Calculated properties

| formula | space group | case | theory | remark | result | experiment |
|---|---|---|---|---|---|---|
| rhombohedral AuCsF6 | R-3m, rhombohedral | - | r2SCAN | doubtful: two programs disagree under PBEsol | a 8.031 angstrom | - |
| tetragonal AgBiOSe | P4/nmm, tetragonal | (110) plane strained biaxially by -1.5% | LDA | - | strain energy 4.336 meV per atom; mean in-plane stress (negative in compression) -2.584 GPa | - |
| monoclinic Al3As3GaP | Cm, monoclinic | - | SCAN+rVV10 | - | volume per atom 22 Å3/atom | - |
| tetragonal AlGa2In3P6 | P-4m2, tetragonal | - | TPSS | doubtful: it includes the strain energy of another functional's geometry | heat of formation -0.3 eV per atom | - |
| monoclinic CdHg5Se2Te4 | Cm, monoclinic | under 2 GPa pressure | r2SCAN | - | lowest zone-center optical phonon frequency (negative if imaginary) 12.84 cm^-1 | - |
| tetragonal CoSiTa4 | I422, tetragonal | - | LDA | - | mean density of states in a window of roughly ±0.4 eV centred on EF 0.852 states/eV per atom | - |
| monoclinic Se8TiZr3 | Cm, monoclinic | - | HSE06 | - | volume per atom 23 Å3/atom | - |
| tetragonal Au2InSbSn2 | P-4m2, tetragonal | - | PBEsol | - | c-axis resistivity–mean free path product 11.96 10⁻¹⁶ Ω m² | - |
| trigonal H2Mg2O3 | P-3m1, trigonal | -2% uniaxial deformation along [11-20] | HSE06+D3 | - | a 3.036 angstrom; cell length c 7.312 angstrom; theoretical density 2.843 g/cm3; mean distance to the closest neighbouring atom 1.428 angstrom; shortest O–neighbor distance in the first coordination shell 0.957 angstrom; longest O bond length in the first coordination shell 2.151 angstrom | - |
| tetragonal CoIr3Sc6Sn2 | I4mm, tetragonal | - | HSE06 | - | net magnetization 0.1 Bohr magnetons per atom | - |
| orthorhombic Au2BaGaIn | F222, orthorhombic | - | r²SCAN+SOC | - | volume per atom 25 Å3/atom | - |
| tetragonal BaO3Zr | I4/mcm, tetragonal | - | rigid-ion Morse (force field) | doubtful | volume per atom 15 Å3/atom | BaO3Zr (Pm-3m): volume 14.73 Å³/atom (diffraction) |
| trigonal CdH6MgSr | P312, trigonal | - | SCAN+rVV10 | - | volume per atom 13 Å3/atom | - |
| orthorhombic N3OZr4 | Cmmm, orthorhombic | - | PBEsol | - | volume per atom 12 Å3/atom | - |
| monoclinic Cl2GaI | C2/m, monoclinic | - | optPBE-vdW | without LO-TO splitting | highest optical phonon frequency at Γ 386 cm^-1 | - |
| monoclinic C2Ti3 | C2/m, monoclinic | - | HSE06 | - | mean density of states in a window of roughly ±0.2 eV centred on EF 0.321 states/eV per atom | - |